First-principles data

compound  space group  case  lab value  theory  remark  result
hexagonal Sn₃Zr₅P  P6₃/mcm, #193  As_P, 1 in 4  -  SG4  -  DOS near E_F (about ±0.4 eV) 0.524 states/eV per atom
LaCo2Ga5  Immm  -  -  PBEsol  -  enthalpy of formation -0.49 eV atom⁻¹
LaAg3Zn2  P63/mmc  -  -  PET-OMAD-S (machine-learned potential)  -  volume per atom 19.5 Å³/atom
trigonal ScAcTeO₆  P312, #149  -  -  MACE-MPA-0 (machine-learned potential)  -  min. optical phonon freq. at Γ (imag. as negative) 101.1 cm-1
tetragonal Nb₄Sc₃LuSi₄  I4mm, #107  -  -  r2SCAN-L  -  DOS near E_F (about ±0.4 eV) 0.755 states/eV per atom
tetragonal TiYGe  I4/mmm, #139  -  -  r²SCAN  -  net spin moment 0.61 μB/atom
monoclinic Hf₅Se₇Te₃  Cm, #8  neutral Teᵢ, 30-atom cell  -  r2SCAN+rVV10  -  calculated E_LUMO − E_HOMO 0.185 eV
rhombohedral SnGaCuSiO₆  R3, #146  -  -  r²SCAN  -  volume per atom 10.2 Å³/atom
cubic InAuPdY  F-43m, #216  neutral Au_Pd, 32-atom cell, from the pure elements  -  r²SCAN  -  E_f 0.17 eV
monoclinic Ba₂CN₂Br₂  C2/m, #12  -  -  r²SCAN  doubtful  hole effective mass (harmonic mean over directions) 2.538 m₀
orthorhombic GaIn₇P₂As₆  Pmm2, #25  neutral V_As (site 3 of 4), 32-atom cell  -  PBEsol  -  calculated E_LUMO − E_HOMO 0.000 eV
tetragonal TiHf₄N₄  I4/m, #87  -  -  PET-MAD-S 1.6 (machine-learned potential)  -  bulk modulus B_0 212 GPa
CaLa2Te3  -  (10-10) film, about 12 Å thick ({211} on the underlying cubic axes), with Lu for the outermost La  -  MS1  -  vacuum work function 3.64 eV
NaCl-type magnesium telluride  -  -  -  HSE06  -  shear modulus (VRH average) 33.64 GPa; E_VRH 82.62 GPa; c11 97.15 GPa; c12 27.35 GPa; c44 32.83 GPa; Poisson's ratio (Voigt–Reuss–Hill average) 0.228
GaSc₃O  -  slab cut parallel to the (110) plane, about 13 Å thick (on the ordered crystal's own axes), with Y for the outermost Sc  -  HSE06  -  DOS near E_F (about ±0.2 eV) 0.493 states/eV per atom
MgZn5S5Se  Pm  neutral S vacancy (site 2 of 5), 24-atom cell, from the pure elements  -  LDA  -  E_f 4.17 eV
Mg4MnSTe4  I-4  (100) surface, 4.9 Å film  -  HSE06  -  ionization energy 6.05 eV
monoclinic GaInScN₃  Cc, #9  neutral V_In, 36-atom cell  -  PBEsol  -  calculated largest spacing between adjacent energy levels near the Fermi level 1.537 eV; calculated E_LUMO − E_HOMO 0.239 eV
monoclinic Al₂Ga₆P₃As₅  Pm, #6  neutral V_As (site 1 of 5), 32-atom cell  -  vdW-DF-cx  doubtful  cell spin magnetic moment 0.159 μ_B; highest spin moment of any atom 0.035 μ_B
Y2Sc4Ge3O2  I4/mmm  neutral H interstitial, 33-atom cell, from the pure elements  -  GAM  doubtful: it includes the strain energy of another functional's geometry  E_f -0.19 eV
MgO2  Pa-3  (110) surface, 5.1 Å film  MgO2 (Pa-3): optical gap = 4.41 eV (nanostructure, UV-Vis absorption)  HISS  -  calculated E_g (direct) 4.693 eV
(11-20)-oriented trigonal Rh₇Ir₂ surface  P-31m, #162  9.3 Å film  -  r2SCAN-L  doubtful: it includes the strain energy of another functional's geometry  surface energy σ 2.40 J m-2
(10-10)-oriented hexagonal Co₅Mo surface  P-62m, #189  3.8 Å film  -  vdW-DF2  -  vacuum work function 4.95 eV
Zr3S  P1  neutral S interstitial, 32-atom cell, S-rich  -  HSE06  doubtful: it includes the strain energy of another functional's geometry  E_f -0.66 eV